* NiPtIr2Si4 [Pm, #6], substitutional Au impurity at the Ir site (next to 2 Ir, 2 Ni and 6 Si), sublattice concentration 1/8: DFT (PBEsol) density of states within about 0.4 eV of the Fermi level 0.241 states/eV per atom
* FeCu2GeS4 [I-42m, #121], substitutional Ga impurity at the Ge site, sublattice concentration 1/4: DFT (PBEsol) density of states within about 0.4 eV of the Fermi level 0.384 states/eV per atom, spin polarisation near the Fermi level -31.90 %, net spin moment of the cell 15.44 μB, largest spin moment on one atom 2.977 μB
* Si3C [Pmn2_1, #31], substitutional N impurity at the C site, sublattice concentration 1/8: r2SCAN meta-GGA density of states within about 0.4 eV of the Fermi level 0.119 states/eV per atom
* NbMo3S7Se [P3m1]: DFT-LDA density of states within about 0.4 eV of the Fermi level 0.190 states/eV per atom
* Ru2CuSc3 [P-3m1, #164]: r2SCAN meta-GGA density of states within about 0.4 eV of the Fermi level 0.474 states/eV per atom
* Sn2S3Te [P3m1], neutral Sn vacancy (next to 3 S and 3 Te), 24-atom cell: r²SCAN+rVV10 density of states within about 0.4 eV of the Fermi level 0.139 states/eV per atom
* Ti2GeSi3 [C2, #5], neutral Ti vacancy defect (next to 2 Ge and 8 Si), 36 atoms/cell: DFT (PBEsol) density of states within about 0.4 eV of the Fermi level 0.408 states/eV per atom
* MoTi [Pm-3m, #221], substitutional Hf impurity at the Ti site, sublattice concentration 1/16: TPSS density of states within about 0.4 eV of the Fermi level 1.509 states/eV per atom
* CsCl-type LaZn [Pm-3m]: PW91 density of states within about 0.4 eV of the Fermi level 1.003 states/eV per atom
* Ta2Mo2AsP3 [Cm], neutral Mo vacancy (site 1 of 2), 24-atom cell: DFT (PBEsol) density of states within about 0.4 eV of the Fermi level 0.336 states/eV per atom
* Al6Cu3IrRu4 [Amm2, #38], substitutional Ga impurity at the Al site (site 3 of 6), dopant: Ga, 8.33%: optB88-vdW density of states within about 0.4 eV of the Fermi level 0.472 states/eV per atom
* WIrO5 [Amm2, #38], neutral O vacancy defect (next to 2 W), 28 atoms/cell: DFT (PBEsol) density of states within about 0.4 eV of the Fermi level 0.359 states/eV per atom
* Ta2AsP [Imm2, #44], neutral Ta vacancy defect (next to 4 As and 2 P), 36 atoms/cell: r2SCAN meta-GGA density of states within about 0.4 eV of the Fermi level 0.333 states/eV per atom
* Al4CoRu [R-3m, #166], substitutional Ge impurity at the Al site (4-fold site), dopant: Ge, 25%: r2SCAN meta-GGA density of states within about 0.4 eV of the Fermi level 0.459 states/eV per atom
* ReMoS2Te2 [Imm2, #44], neutral S antisite on the Mo site, 24 atoms/cell: r2SCAN meta-GGA density of states within about 0.4 eV of the Fermi level 0.382 states/eV per atom
* MnS [Fm-3m]: DFT (PBEsol) (remark: not the ground state) density of states within about 0.4 eV of the Fermi level 0.616 states/eV per atom, spin polarisation near the Fermi level -18.44 %, largest spin moment on one atom 3.737 μB; vs experimental value: ordered moment = 4.54 μB (for Mn, at 4.2 K, by neutron diffraction)